Computed values

Calculations on Rb2CdBr4 (I4/mmm) with r2SCAN (remark: without LO-TO splitting) yield a highest phonon wavenumber at q = 0 (without LO–TO splitting) of 165 cm⁻¹.
Calculations on W2VB4 (Immm) with HSE06 yield a calculated energy band gap of 0.00 eV.
Calculations on CoPt8 intermetallic (I4/mmm) with PBEsol yield a spin polarisation of the electronic states near the Fermi level of -33.01 %, a Hill shear modulus of 95.50 GPa, a Young's modulus E in the Hill approximation of 257.2 GPa, a C11 of 418.1 GPa, a C12 of 185.5 GPa and a C13 of 234.0 GPa.
With mBJ, we obtain for MgS (magnesium sulfide) (P42/mnm) (+2% biaxial strain in the (110) plane) a calculated minimum direct energy gap of 4.894 eV.
Calculations on ScVF6 (scandium vanadium fluoride) (Fm-3m) with r2SCAN yield a net magnetic moment μ of 0.25 μ_B/atom.
With PBEsol, we obtain for Hf3Zr3As3PN2 (Cm) an E_f of -1.36 eV atom⁻¹.
With r2SCAN+D3(BJ), we obtain for RbLi2F3 (rubidium lithium fluoride) (I4/mmm) (remark: without LO-TO splitting) a highest phonon wavenumber at q = 0 (without LO–TO splitting) of 489 cm⁻¹.
Calculations on Ir4PdAuZn6 intermetallic (I4/mmm) with PBEsol yield an E_f of -0.23 eV atom⁻¹.
When unstrained FeSi2 (β, orthorhombic, Cmce) is measured, the band gap is 0.87 eV (298 K, direct). Calculations on FeSi2 (iron silicide) (Fm-3m) (+1% biaxial strain in the (111) plane) with HSE06 yield a calculated energy band gap of 0.00 eV.
Calculations on GaAl2BP4 (R3m) (+2.4% biaxial strain in the (0001) plane) with HSE06 yield a calculated energy band gap of 1.56 eV.
Calculations on CaSnP2 (calcium tin phosphide) (I-42d) with r2SCAN yield an E_f of -0.61 eV atom⁻¹.
Calculations on Pt (+3% uniaxial strain along [111]) with AM05 yield a ρλ perpendicular to the c-axis of 3.393 10⁻¹⁶ Ω m², a c-axis resistivity–mean free path product of 3.893 10⁻¹⁶ Ω m², a ΔE vs. the undeformed cell of 8.845 meV atom⁻¹ and an axial stress under uniaxial loading (tensile positive) of 6.598 GPa.
Calculations on BaFeSeO6 (P312) with SevenNet-l3i5 (machine-learned potential) (remark: without LO-TO splitting) yield a highest phonon wavenumber at q = 0 (without LO–TO splitting) of 644 cm⁻¹.
Calculations on Fe4Al3 (I4/mmm) with r2SCAN yield a cell parameter a of 3.029 Å, a lattice parameter c of 19.41 Å, a calculated density of 5.675 g/cm3 and a mean nearest-neighbour distance of 2.504 Å.
Calculations on K2Li2ThO4 (C2/m) (-0.75% biaxial strain in the (001) plane) with r2SCAN yield a mean atomic volume of 15.7 Å³/atom.
Calculations on In3Ga3As2Sb4 (Pmm2) with HSE06 yield a calculated energy band gap of 0.21 eV.
With PET-OMat-S (machine-learned potential), we obtain for VPtGe (P21/m) (+1.5% biaxial strain in the (100) plane) a mean atomic volume of 15.0 Å³/atom.
Calculations on Au2AgPdIn2 intermetallic (P-4m2) with r2SCAN+rVV10 yield a mean atomic volume of 20.9 Å³/atom.
With HSE06, we obtain for Zr2InC (R3m) a lowest Γ-point phonon frequency excluding acoustic modes (imaginary reported as negative) of 82.66 cm⁻¹.
Calculations on BeSO4 (I-4) (at 1.5 GPa) with PBE0@PBE yield a calculated energy band gap of 9.93 eV.
Calculations on VRh (P2/m) with LDA yield an average DOS within approximately ±0.2 eV of the Fermi level of 0.716 states/eV per atom.
With PBEsol, we obtain for Ti2Ru intermetallic (P-3m1) a mean atomic volume of 14.7 Å³/atom.
With OFR2, we obtain for TiNi2 intermetallic (Fd-3m) a mean atomic volume of 12.1 Å³/atom.
With PBEsol, we obtain for ordered Ba0.5Sr0.5SnN2 (I-4) (-0.5% uniaxial strain along [110]) (remark: without LO-TO splitting) a highest phonon wavenumber at q = 0 (without LO–TO splitting) of 655 cm⁻¹.
Calculations on Ga4NAs2Sb (I-42m) with TASK yield a CBM effective mass of 0.07 m₀.
Calculations on CSiGe2 (Pmm2) with HSE06 yield an average DOS within approximately ±0.2 eV of the Fermi level of 0.185 states/eV per atom and an average electron speed at the Fermi level of 10.70 10⁵ m/s.
With MS-PBEl, we obtain for Ga3PAsN (Imm2) an E_f of -0.16 eV atom⁻¹.
In the lab, BaCoSO (Cmcm) shows an ordered moment of 2.75 μB (for Co, at 3.5 K, by neutron diffraction, on a powder). Calculations on BaCoSO (P21/m) with HSEsol yield a largest atomic spin magnetic moment of 2.521 Bohr magnetons.
With PBEsol, we obtain for Li2InAsS4 (I-42m) a bulk modulus K of 28 GPa.
With GFN1-xTB (tight binding), we obtain for ordered In0.8Al0.2N (Imm2) (-1.2% uniaxial strain along [010]) a ΔE vs. the undeformed cell of 0.679 meV atom⁻¹ and an axial stress under uniaxial loading (tensile positive) of -1.160 GPa.
Calculations on LuHBr2 (P63/mmc) with HSE06+D3(BJ) yield a calculated minimum direct energy gap of 4.630 eV and an orientationally averaged effective hole mass (harmonic average) of 0.958 m₀.
With PBEsol, we obtain for AlNbO4 (P2/c) (-2% biaxial strain in the (100) plane) (remark: without LO-TO splitting) a highest phonon wavenumber at q = 0 (without LO–TO splitting) of 830 cm⁻¹.